DFT results

Task: estimate the hybrid DFT (HSE06) result for In2CdSiN4 (I-42m, no. 121) (at 15 GPa).
Answer: theoretical electronic band gap 1.93 eV

Task: estimate the TASK result for InGaPBi (P3m1, no. 156) (on the lattice of InGaPSb) (remark: doubtful: so small a gap may close between the k-points).
Answer: theoretical electronic band gap 0.05 eV

Q: What does hybrid DFT (HSE06) give for Co2BaGe2 (I4/mmm, no. 139)?
A: The theoretical electronic band gap is 0.00 eV.

Q: What does DFT (LDA) give for AlAgSe2 (P3m1, no. 156) (-1.5% biaxial strain in the (0001) plane)?
A: The theoretical electronic band gap is 0.86 eV.
When unstrained AlAgSe2 (I-42d) is measured, the band gap is 2.5 eV.

Q: What does hybrid DFT (HSE06) give for Mo2VHf2 (R-3m, no. 166) (+3.6% uniaxial strain along [11-20])?
A: The theoretical electronic band gap is 0.00 eV.

Q: What does hybrid DFT (HSE06) give for Cd2Mn3SSe4 (R3m) (on the lattice of Cd2Zn3SSe4)?
A: The theoretical electronic band gap is 1.44 eV.

Q: What does DFT (LDA) give for RuMnSrAs2 (F222, no. 22) (remark: not the ground state)?
A: The theoretical electronic band gap is 0.00 eV.

Task: estimate the HISS result for B2AsN (P-4m2, no. 115) (+1.5% biaxial strain in the (001) plane, other dimensions held).
Answer: theoretical electronic band gap 1.27 eV

Q: What does DFT (PBEsol) give for SnCdAuCuTe4 (I-4, no. 82)?
A: The theoretical electronic band gap is 0.00 eV.

Q: What does DFT (r2SCAN) give for Au5MgSr (I-4m2, no. 119)?
A: The theoretical electronic band gap is 0.00 eV.

Q: What does PBEsol0 give for cubic antiperovskite Mg3NAs?
A: The theoretical electronic band gap is 3.00 eV.

Q: What does hybrid DFT (HSE06) give for MgSr2As2 (Cmc21, no. 36)?
A: The theoretical electronic band gap is 1.85 eV.

Q: What does hybrid DFT (HSE06) give for ordered Ge0.2Si0.8 (Imm2, no. 44)?
A: The theoretical electronic band gap is 1.01 eV.
Measurements on Ge0.2Si0.8 (alloy, amorphous) find an optical gap of 1.62 eV (film, hydrogenated (a-Si1-xGex:H), glow discharge).

Q: What does HSE03 give for LaCu4In (Cmmm)?
A: The theoretical electronic band gap is 0.00 eV.

Q: What does rev-vdW-DF2 give for Sr2SbAs5 (Cm)?
A: The theoretical electronic band gap is 0.19 eV.

Task: estimate the evGW@r2SCAN result for Al4SrBaO8 (P-31m, no. 162).
Answer: theoretical electronic band gap 7.72 eV

Task: estimate the hybrid DFT (HSE06) result for RhPtNi2Ge2 (P4mm).
Answer: theoretical electronic band gap 0.00 eV

Q: What does PBE0 give for SnGeSi4 (P3m1, no. 156) (at 4 GPa)?
A: The theoretical electronic band gap is 1.27 eV.

Q: What does hybrid DFT (HSE06) give for AuCs2Cl (Fm-3m, no. 225)?
A: The theoretical electronic band gap is 3.83 eV.

Q: What does GW (G₀W₀@r2SCAN) give for InAgTe2 (I-42m, no. 121) (+1% biaxial strain in the (110) plane, other dimensions held)?
A: The theoretical electronic band gap is 1.81 eV.
Experimentally, unstrained InAgTe2 (I-42d) has a band gap of 0.96 eV.

Q: What does OFR2 give for delafossite PdRhO2?
A: The theoretical electronic band gap is 0.00 eV.
As measured, PdRhO2 (R-3m) has a band gap of 0 eV (metallic, no gap).

Task: estimate the hybrid DFT (HSE06) result for LiLuS2 (R-3m).
Answer: theoretical electronic band gap 2.84 eV

Q: What does hybrid DFT (HSE06) give for InCu2BaS4 (I-42m, no. 121)?
A: The theoretical electronic band gap is 0.00 eV.

Task: estimate the hybrid DFT (HSE06) result for RhLiO2 (R3m, no. 160).
Answer: theoretical electronic band gap 3.14 eV

Q: What does DFT (LDA) give for ordered Mg0.5Zn0.5O (P-6m2, no. 187) (+2% biaxial strain in the (10-10) plane)?
A: The theoretical electronic band gap is 1.31 eV.
Experimentally, Mg0.5Zn0.5O (alloy) has a band gap of 4.5 eV (film, metastable solid solution).

Task: estimate the DFT (r2SCAN) result for ordered Ta0.8Nb0.2 (P-1, no. 2).
Answer: theoretical electronic band gap 0.00 eV

Task: estimate the LC-ωPBE result for anti-Ruddlesden-Popper Ca4Sb2O (I4/mmm).
Answer: theoretical electronic band gap 5.79 eV

Q: What does TASK give for Tl3SbSe3 (R3m, no. 160)?
A: The theoretical electronic band gap is 1.87 eV.

Q: What does DFT (r2SCAN) give for AlHg2CuSe3S (Cm, no. 8)?
A: The theoretical electronic band gap is 0.28 eV.

Q: What does HSE06+D3(BJ) give for BeSe (P-3m1, no. 164)?
A: The theoretical electronic band gap is 3.80 eV.
Measurements on BeSe (F-43m) find a band gap of 4.2 eV.

Task: estimate the HSE06+D3(BJ) result for ZrSe2 (R3m, no. 160).
Answer: theoretical electronic band gap 0.59 eV
In the lab, ZrSe2 (1T, P-3m1) shows a band gap of 1.1 eV.

Q: What does hybrid DFT (HSE06) give for SnAl2ZnN4 (Pm, no. 6)?
A: The theoretical electronic band gap is 2.17 eV.